PBE gives monoclinic YAl3O6 (space group C2/m, no. 12) a mean atomic volume of 11.7 Å³ per atom. LDA predicts that TaNbCN (space group R3m) has a near-Fermi-level density of states (DOS, window half-width ≈ 0.2 eV) of 0.302 states/eV per atom and an average Fermi velocity of 7.881 10⁵ m/s. rev-vdW-DF2 predicts that In3GaSe4 (space group P3m1) has a calculated E_g^dir of 0.202 eV. HSE06 predicts that trigonal zirconium diselenide (space group P-3m1, no. 164) ([11-20] axis strained uniaxially by -3%) (remark: doubtful: the step to a band edge, which was taken from another method's bands, may not hold here) has a calculated energy gap of 0.33 eV. Measurements on unstrained ZrSe2 (1T, P-3m1) find a band gap of 1.1 eV. optB88-vdW predicts that orthorhombic AuCuO4 (space group Amm2, no. 38) (under 4 GPa pressure) has a near-Fermi-level density of states (DOS, window half-width ≈ 0.2 eV) of 0.605 states/eV per atom. GFN1-xTB (tight binding) gives trigonal WSSe (space group P-3m1, no. 164) ([1-100] axis strained uniaxially by -2.4%) a calculated E_g^dir of 2.217 eV. Experiment gives WSSe (alloy, P63/mmc) an optical gap of 1.77 eV (1 layer, micro-photoluminescence peak). optB88-vdW gives trigonal SnSi5C6 (space group P3m1, no. 156) a calculated E_g^dir of 2.671 eV. PBE predicts that cubic Co2FeCd (space group Fm-3m, no. 225) (lattice fixed to that of Co2FeAl) has an incompressibility of 282 GPa.